trigonal Ca2CdO3 (P-3m1); MACE-MPA-0 (machine-learned potential); atomic volume: 14 Å³/atom
hexagonal Co2Ge (P63/mmc); PBEsol; atomic volume: 11 Å³/atom
cubic CuSnBi (P-43m); r2SCAN; atomic volume: 24 Å³/atom
triclinic Li2SOH2 (P1), P1 order with 58% unlike pairs; HSE06; atomic volume: 11 Å³/atom
PbZn6Te7 (R3m); r2SCAN; atomic volume: 31 Å³/atom
tetragonal RbK2P (P4/mmm), P4/mmm order with 33% unlike pairs; PBEsol; atomic volume: 47 Å³/atom
rhombohedral ZnGeSb2 (R3m); r2SCAN; atomic volume: 29 Å³/atom
Zn2Cd2SSeTe2 (Amm2), -0.8% biaxial strain in the (001) plane; Stillinger-Weber (force field); atomic volume: 27 Å³/atom
tetragonal CrPt4CoP (P4/mmm); HSE06 (remark: doubtful); atomic volume: 15 Å³/atom
rhombohedral HfZr6N7 (R-3m), at 12 GPa; r2SCAN; atomic volume: 12 Å³/atom
Zr3Te2 (I4/mmm), +1.5% biaxial strain in the (001) plane; r2SCAN+D3(BJ); atomic volume: 26 Å³/atom
Pd3Pb (Pm-3m); r2SCAN; atomic volume: 17 Å³/atom; vs measured: volume = 16.16 Å³/atom (diffraction)
Au2InBi (P4/mmm), -2.25% uniaxial strain along [100]; PBEsol; atomic volume: 24 Å³/atom
rhombohedral Ti5C3P2 (R-3m); r2SCAN+SOC; atomic volume: 12 Å³/atom
orthorhombic TiTa2Mo (Immm); PBEsol; atomic volume: 17 Å³/atom
Ni2GeO4 (Fd-3m), at 2.5 GPa; r2SCAN; atomic volume: 10 Å³/atom